First-principles data

Q: What does PBE+U give for NaAg2FeO3 (P4_2/mnm)?
A: The cell volume per atom is 14.5 A^3/atom.

Experimentally, unstrained AlCu (η, C2/m) has a density of 5.31 g/cm³.
Task: estimate the DFT-PBE result for η2-AlCu (ε_biax = -2.4% in the (100) plane).
Answer: lattice parameter a 12.13 angstrom, length of lattice vector b 4.003 angstrom, lattice parameter c 6.760 angstrom, ρ_calc 5.498 g cm⁻³, average nearest-neighbor distance 2.453 angstrom and smallest first-neighbour distance of aluminum 2.420 angstrom

Q: What does GFN1-xTB (tight binding) give for ZrTi5N6 (C2/m) (+1% uniaxial strain along [100])?
A: The energy relative to the unstrained structure is 0.983 meV atom⁻¹ and the longitudinal stress in uniaxial tension (+) or compression (−) is 2.805 GPa.

Measurements on unstrained AlAs (zincblende, F-43m) find a smallest direct gap of 3.14 eV (300 K, transmission).
Q: What does DFT (LDA) give for WZ aluminium arsenide (uniaxial strain ε = -0.75% along [1-100])?
A: The calculated minimum vertical band gap is 1.731 eV.

Task: estimate the MACE-MPA-0 (machine-learned potential) result for Ru3IrO8 (Cmmm) (ε_biax = -1% in the (010) plane).
Answer: cell volume per atom 10.9 A^3/atom

Q: What does WC give for VMoSiN (R3m) (under 1.5 GPa)?
A: The density of states within about 0.2 eV of the Fermi energy is 0.669 states/eV per atom and the avg. Fermi velocity vF is 3.279 10⁵ m/s.

As measured, Pb0.5Sr0.5TiO3 (alloy) has an optical gap of 3.55 eV (film).
Q: What does DFT-HSE06 give for SrPbTi2O6 (P4/mmm) (ε_biax = +2.25% in the (001) plane)?
A: The calculated Eg is 3.24 eV.

Q: What does DFT-PBE give for WMo (Cmmm) (uniaxial strain ε = +1% along [001]) (remark: without LO-TO splitting)?
A: The highest Γ-point phonon frequency is 235 cm-1.

Q: What does DFT-PBEsol give for NbV (Pm-3m) (remark: without LO-TO splitting)?
A: The highest Γ-point phonon frequency is 245 cm-1.

As measured, SiC (P63mc) has a formation enthalpy of -65.2 kJ/mol (6H, 298 K).
Task: estimate the DFT-PBE result for moissanite-6H (carborundum) (initial space group P63mc, form 2).
Answer: E_f -0.27 eV/atom

Task: estimate the DFT-PBE result for Si2P2O (Cmc2_1).
Answer: reciprocal of the direction-averaged inverse hole effective mass 0.715 m_0

Task: estimate the DFT-PBEsol result for TaNbAsP (Imm2) (remark: doubtful: the k-mesh, or the interpolation on it, may be too coarse).
Answer: density of states within about 0.2 eV of the Fermi energy 0.145 states/eV per atom

Task: estimate the AM05 result for calcite lutetium orthoborate (R-3c).
Answer: reciprocal of the direction-averaged inverse hole effective mass 1.242 m_0

As measured, LaFeO3 (orthorhombic perovskite, Pnma) has a saturation moment per atom of 0.0088 μB (single crystal, in a saturating field, weak ferromagnetic moment of canted antiferromagnet).
Q: What does DFT-PBE give for rhombohedral lanthanum iron oxide (AFM stacking of FM (0001) layers)?
A: The magnetization M is 0.00 μ_B/atom.

Q: What does DFT-PBE give for Ta6O13 (C2/m) (ε_biax = +2.4% in the (001) plane)?
A: The calculated Eg is 0.00 eV.

Task: estimate the DFT-PBEsol result for Ta2Zr3Al (R32) (on the lattice of Hf2Zr3Al).
Answer: density of states within about 0.2 eV of the Fermi energy 1.195 states/eV per atom

Task: estimate the DFT-PBE result for titanium orthosilicate (P-42_1m).
Answer: E_f -2.76 eV/atom

Q: What does DFT-PBE give for SnGeO4 (Cmmm) (sheared by +1.5% between the [010] and [001] axes) (remark: without LO-TO splitting)?
A: The highest Γ-point phonon frequency is 744 cm-1.

Q: What does PET-MAD-S 1.6 (machine-learned potential) give for AgNbP2 (R-3m) (remark: doubtful: it relaxed to a cell whose proportions differ from the given one's by over 8%)?
A: The E_f is -0.23 eV/atom.

When LiBr (Fm-3m) is measured, the longitudinal speed of sound is 3.622 km/s (NaCl structure, polycrystal, derived from elastic constants and density, VRH average), the transverse speed of sound is 2.072 km/s (NaCl structure, polycrystal, derived from elastic constants and density, VRH average) and the Debye temperature is 267 K (NaCl type, 298 K, diffraction, X-ray Debye-Waller factors).
Task: estimate the MACE-MPA-0 (machine-learned potential) result for rock-salt lithium bromide (Fm-3m).
Answer: aggregate compressional wave velocity VP 3.725 km s⁻¹, transverse sound velocity vt of the polycrystalline aggregate 2.164 km s⁻¹ and elastic Debye temperature θD 258.6 K

Q: What does DFT-r2SCAN give for ZrVCN (P4/mmm) (remark: doubtful)?
A: The C13 is 120.1 GPa, the C33 is 463.4 GPa, the C44 is 149.8 GPa, the Poisson's ratio from the Hill-averaged bulk and shear moduli is 0.227, the aggregate compressional wave velocity VP is 8.885 km s⁻¹ and the transverse sound velocity vt of the polycrystalline aggregate is 5.282 km s⁻¹.

Q: What does PET-OMat-S (machine-learned potential) give for wurtzite AlN (P63mc) (+1% uniaxial strain along [0001])?
A: The lowest Γ-point phonon frequency excluding acoustic modes (imaginary reported as negative) is 233.6 cm-1.

Q: What does LDA+U give for Bi2FeGaO6 (R3)?
A: The largest single-site spin moment (m_max) is 4.080 Bohr magnetons.

Task: estimate the DFT-PBE result for RuV2WO10 (Pmn21) (+3% biaxial strain in the (001) plane).
Answer: cell volume per atom 16.3 A^3/atom

Q: What does SevenNet-l3i5 (machine-learned potential) give for SrPbZr2O6 (I-42m)?
A: The cell volume per atom is 14.5 A^3/atom.

Q: What does EAM (force field) give for Fe2Pt3Ni3 (Pmmm)?
A: The cell volume per atom is 12.2 A^3/atom.

Task: estimate the DFT-PBEsol result for Hf2CN (R-3m).
Answer: cell volume per atom 11.8 A^3/atom

Task: estimate the DFT-PBEsol result for InGa5N6 (Cm).
Answer: calculated Eg 1.06 eV

Task: estimate the DFT-PBE result for Ta3VO10 (Pm) (under uniaxial strain of -3% in the [010] direction, other dimensions fixed) (remark: doubtful: the cells may differ in a second way, such as a distortion that only some of them made, so their differences needn't come from the stated change).
Answer: average nearest-neighbor distance 1.845 angstrom, smallest first-neighbour distance of oxygen 1.606 angstrom and maximum first-shell O–neighbour separation r_max 2.222 angstrom

Experimentally, InBO3 (R-3c) has a bulk modulus of 158 GPa (synchrotron powder XRD in a diamond anvil cell at room temperature).
Task: estimate the DFT-PBE result for calcite-type indium(III) borate.
Answer: bulk modulus 149 GPa

Task: estimate the PET-OMat-S (machine-learned potential) result for InGaPAs (R3m) (under uniaxial strain of +1.5% in the [0001] direction, other dimensions fixed).
Answer: lowest Γ-point phonon frequency excluding acoustic modes (imaginary reported as negative) 56.81 cm-1

Task: estimate the MS2 result for a two-dimensional (2D) nanosheet of titanium(IV) telluride (remark: doubtful: the gap is so narrow that the bands may be crossed or inverted).
Answer: calculated Eg 0.14 eV